## ZnInAl3 in Cm
LDA results
DOS within ~0.4 eV of EF: 0.388 states/eV per atom

## TaRuIrAl in Pmmm, orthorhombic
PBEsol results
average volume per atom: 14.7 Å3/atom

## ZrNbV2Ge2 in P4mm, tetragonal
r2SCAN results
average volume per atom: 16.0 Å3/atom

## Tl2BiOF5 in I4mm, tetragonal
LDA results
average volume per atom: 17.8 Å3/atom

## Li3PTeSe3 in Cm
PBEsol results
E_f: -0.67 eV per atom

## ZrZnAl2 in P4/mmm, tetragonal
HSE06 results
computed bandgap energy: 0.00 eV

## CdI2-type SiS2
PET-MAD-S 1.6+D3(BJ) (machine-learned potential) results
average volume per atom: 17.9 Å3/atom
measured: SiS2 (I-42d): volume = 21.34 Å³/atom (diffraction)

## Sc3InB4 in Pmmm, orthorhombic
PBEsol results
bulk modulus: 136 GPa

## MgLaCu2 in P63/mmc
PBEsol results
unit-cell edge length a: 4.598 Å
unit cell dimension c: 8.718 Å
volumetric mass density: 6.041 g/cc
avg. NN distance rNN: 2.782 Å
measured: a = 4.67, c = 8.873 Å (ZrPt2Al type)

## SiGeO4 in P1, triclinic
PBEsol results
average volume per atom: 15.6 Å3/atom

## InNbO4 in P2/c, at 8 GPa
HSE06 results
average volume per atom: 11.5 Å3/atom
measured: InNbO4 (P2/c) at ambient pressure: volume = 11.96 Å³/atom (diffraction)

## TiCr2 in Fd-3m, +1% uniaxial strain along [111], other dimensions held
SCAN results
DOS within ~0.2 eV of EF: 0.504 states/eV per atom

## Eu2Au4ZnGaIn2 in C222, orthorhombic
SOGGA results
net magnetic moment μ: 1.38 μ_B/atom

## In2SnTe in I-42d, tetragonal
PBEsol results
isotropic shear modulus μ (Hill approximation): 15.47 GPa
aggregate Young's modulus Y (VRH): 40.55 GPa
single-crystal elastic constant C11: 48.31 GPa
single-crystal elastic constant C12: 29.86 GPa
single-crystal elastic constant C13: 28.65 GPa
single-crystal elastic constant C33: 50.28 GPa

## InGa2AlAs4 in Pmm2, orthorhombic, -0.8% equibiaxial strain in (001)
r2SCAN results
remark: without LO-TO splitting
maximum zone-center phonon frequency (no LO-TO splitting): 378 cm⁻¹

## Ba2Pd2SiGe5 in Amm2, orthorhombic, sheared by +3.6% between the [010] and [100] axes
r2SCAN results
remark: without LO-TO splitting
maximum zone-center phonon frequency (no LO-TO splitting): 268 cm⁻¹

## V2Pd8NiRu in C2/m, monoclinic, +2.4% [010] uniaxial strain
PET-OMat-S (machine-learned potential) results
minimum optical phonon frequency ω_min at the Γ point (imaginary modes negative): -65.06 cm⁻¹

## AlVO4 in C2/m
r2SCAN results
unit-cell edge length a: 11.66 Å
b-axis length: 3.601 Å
unit cell dimension c: 6.371 Å
volumetric mass density: 3.701 g/cc
avg. NN distance rNN: 1.755 Å
β (conventional cell): 107.9 °

## Pb2Sn2S3Se in R-3m, rhombohedral, -3% [0001] uniaxial strain
r²SCAN+rVV10 results
average volume per atom: 25.6 Å3/atom

## Li2TeF6 in P-31m, trigonal
r2SCAN results
average volume per atom: 11.4 Å3/atom

## SrIrNiZn in R3m, rhombohedral
r2SCAN results
average volume per atom: 20.2 Å3/atom

## hcp Ar in P63/mmc
rVV10 results
computed smallest direct gap: 8.359 eV
measured: Ar (fcc, Fm-3m): band gap = 14.2 eV

## Ag2Au2Sn in Cm, monoclinic
r²SCAN-L results
DOS within ~0.4 eV of EF: 0.291 states/eV per atom

## MgCdO2 in R3m, rhombohedral
LAK results
effective mass of electrons: 0.25 m_e

## BeHgS2 in P-4m2
PBEsol on HSE06 bands + spin-orbit coupling results
remark: doubtful
direction-averaged μe at 300 K: 200.1 cm²/Vs
basal-plane component of the electron mobility tensor at 300 K: 189.6 cm²/Vs
electron mobility μe in the c direction at 300 K: 221.1 cm²/Vs
orientation-averaged mobility of holes at 300 K: 30.03 cm²/Vs
basal-plane hole mobility at 300 K: 26.20 cm²/Vs
hole mobility along the c axis at 300 K: 37.69 cm²/Vs

## ZnH2CdO2Cl2 in P3m1, trigonal
PBEsol results
reciprocal of the direction-averaged inverse hole effective mass: 1.351 m_e
isotropic shear modulus μ (Hill approximation): 11.33 GPa
aggregate Young's modulus Y (VRH): 31.15 GPa
single-crystal elastic constant C11: 90.87 GPa
single-crystal elastic constant C12: 53.01 GPa

## Gd2Ni2Si5Ge in Amm2, orthorhombic
PBEsol results
net magnetic moment μ: 1.38 μ_B/atom

## In2Al5As4Bi3 in R3m, -1.6% uniaxial strain along [1-100]
HISS results
average volume per atom: 27.5 Å3/atom

## HfVGa in P4/nmm, tetragonal
PET-OMat-S (machine-learned potential) results
minimum optical phonon frequency ω_min at the Γ point (imaginary modes negative): 86.29 cm⁻¹

## In4Ga2P3As3 in P3m1, trigonal, pressure: 3 GPa
r2SCAN results
remark: without LO-TO splitting
maximum zone-center phonon frequency (no LO-TO splitting): 382 cm⁻¹

## H in I4/mmm, tetragonal, pressure: 3 GPa
rVV10 results
remark: without LO-TO splitting
maximum zone-center phonon frequency (no LO-TO splitting): 4403 cm⁻¹
measured: H2 (P63/mmc) at ambient pressure: highest zone-centre phonon = 4150 cm⁻¹ (coherent Raman spectroscopy of the Q1(0) vibron)

## pyrochlore Lu2Ti2O7, pressure: 6 GPa
PBEsol results
remark: without LO-TO splitting
maximum zone-center phonon frequency (no LO-TO splitting): 813 cm⁻¹